Simulation summary

orthorhombic Ti3MoW2Ge2Si (space group Amm2)
functional: DFT-PBEsol
cell volume per atom: 15.1 A^3/atom

triclinic MgCdGe2P3As (space group P1), +1.5% axial strain in the [010] direction
functional: DFT-HSE06
calculated band gap E_g: 1.87 eV

cubic YPd2In (space group Fm-3m)
functional: HISS
electronic DOS in a window of about ±0.2 eV centered on the Fermi energy: 0.396 states/eV per atom
mean carrier speed at the Fermi energy: 8.904 10⁵ m/s

hexagonal CdS, [0001], [1-100] shear strain component = +1.5%
functional: DFT-PBEsol
remark: without LO-TO splitting
highest-frequency Γ mode without LO–TO splitting: 296 1/cm
experiment: CdS (F-43m): highest zone-centre phonon = 246 cm⁻¹ (film, 4.1 nm, 100 K, in situ resonant Raman)

orthorhombic In2AsSb (space group Pmm2)
functional: DFT-r2SCAN
remark: without LO-TO splitting
highest-frequency Γ mode without LO–TO splitting: 215 1/cm

orthorhombic LiInS2 (space group Pmn2_1)
functional: DFT-r2SCAN
calculated band gap E_g: 1.64 eV
experiment: LiInS2 (orthorhombic, Pna21): band gap = 3.57 eV (direct)

cubic FeGa (space group Pm-3m)
functional: r2SCAN+SOC
net magnetization: 1.12 Bohr magnetons per atom

WCuAl4 (space group P4/mmm)
functional: DFT-r2SCAN
ab-plane electron-phonon resistivity at 300 K: 22.95 μΩ-cm
phonon contribution to the c-axis resistivity at 300 K: 20.60 μΩ-cm
electron-phonon interaction constant lambda: 0.364
mean free path of electrons at 300 K: 7.745 nm

orthorhombic Y2S2Te (space group Immm)
functional: DFT-r2SCAN
calculated band gap E_g: 2.22 eV

triclinic C6H4ClNO2 (space group P1), pressure: 4 GPa
functional: r2SCAN+D3(BJ)
calculated minimum vertical band gap: 3.393 eV

rutile SnO2 (space group P4_2/mnm), -0.8% axial strain in the [110] direction
functional: HISS
softest optical mode frequency at q = 0 (negative if unstable): 135.0 1/cm

double perovskite NaLa2TaO6, [010], [100] shear strain component = +2.25%
functional: DFT-HSE06
remark: without LO-TO splitting
highest-frequency Γ mode without LO–TO splitting: 751 1/cm

orthorhombic TiNbAl2 (space group Pmn2_1)
functional: PET-OMAD-S (machine-learned potential)
polycrystalline shear modulus in the Voigt-Reuss-Hill approximation: 66.78 GPa
Hill-averaged Young's modulus: 170.2 GPa
highest zone-center phonon frequency of the computed cell: 347.3 1/cm
mixing enthalpy with respect to Pnma TiAl and Pnma NbAl: -16.57 meV/atom
Poisson's ratio (Hill): 0.274
longitudinal wave velocity of the polycrystalline aggregate: 6.545 km s⁻¹

trigonal Al2BP3 (space group P3m1), pressure: 3 GPa
functional: DFT-r2SCAN
softest optical mode frequency at q = 0 (negative if unstable): 96.24 1/cm
average κ_L at 300 K: 38.01 W m-1 K-1
lattice thermal conductivity perpendicular to the c axis at 300 K: 37.67 W m-1 K-1
κ_L,c(300 K): 38.69 W m-1 K-1
mean phonon thermal conductivity κ_ph at 300 K, excluding phonon-isotope scattering: 38.20 W m-1 K-1

Zn3STe2 (space group Cmc21)
functional: DFT-r2SCAN
reciprocal of the direction-averaged inverse hole effective mass: 0.392 m0

ScTi3 (space group Cmcm)
functional: DFT-r2SCAN
unit-cell parameter a: 6.083 Å
b-axis length: 10.50 Å
lattice parameter c: 4.706 Å
mass density: 4.166 g/cc
⟨d_NN⟩: 2.925 Å

tetragonal LaRu2B2 (space group I4/mmm)
functional: PET-OMAD-S (machine-learned potential)
remark: doubtful: the cell is unstable against strain in DFT
K_0: 95 GPa

TaNb2C2 (space group R-3m)
functional: DFT-PBEsol
cell volume per atom: 12.6 A^3/atom

rhombohedral MgCd4Te5 (space group R3m)
functional: vdW-DF3-opt1
remark: doubtful: it includes the strain energy of another functional's geometry
formation energy: -0.46 eV atom⁻¹

HfZr2Ni3 (space group P4/mmm)
functional: SevenNet-l3i5 (machine-learned potential)
highest zone-center phonon frequency of the computed cell: 197.9 1/cm

rhombohedral Cu5Ge (space group R32), +0.8% (0001) biaxial strain
functional: DFT-PBEsol
remark: without LO-TO splitting
highest-frequency Γ mode without LO–TO splitting: 249 1/cm

orthorhombic NbTa2Ge2Si4 (space group C222)
functional: PBEsol+DMFT
largest long-lived d-shell local moment in the paramagnetic state: 0.104 μB
highest instantaneous on-site magnetic moment of the d electrons: 1.714 μB
quasiparticle mass enhancement: 1.024

NaPtO6I (space group P312)
functional: mTASK
calculated band gap E_g: 2.99 eV

orthorhombic In6P5Sb (space group C222), constrained to the In6P5As lattice
functional: DFT-HSE06
calculated band gap E_g: 1.12 eV
experiment: In6P5Sb (alloy, F-43m): band gap = 1.03 eV (film, 10 K, fit to optical absorption spectrum)

monoclinic Ga5P4Sb (space group Cm)
functional: HLE17
remark: doubtful
reciprocal of the direction-averaged inverse hole effective mass: 0.343 m0

monoclinic TlLiMg3O4 (space group Cm)
functional: LAK
calculated band gap E_g: 3.40 eV

tetragonal BAl4As5 (space group I-4)
functional: TASK
reciprocal of the direction-averaged inverse hole effective mass: 0.272 m0

cubic PtLiAgSb (space group F-43m)
functional: DFT-r2SCAN
cell volume per atom: 17.1 A^3/atom

monoclinic BaCaGeS4 (space group P2_1/m)
functional: DFT-r2SCAN
cell volume per atom: 25.7 A^3/atom

rhombohedral CdMg3S3Se (space group R3m)
functional: r2SCAN+rVV10
cell volume per atom: 24.0 A^3/atom

orthorhombic InGa3SbAs3 (space group Amm2)
functional: EV93
electron effective mass: 0.04 m0

Ti2V2Pt (space group I4/mmm)
functional: DFT-PBEsol
cell volume per atom: 14.4 A^3/atom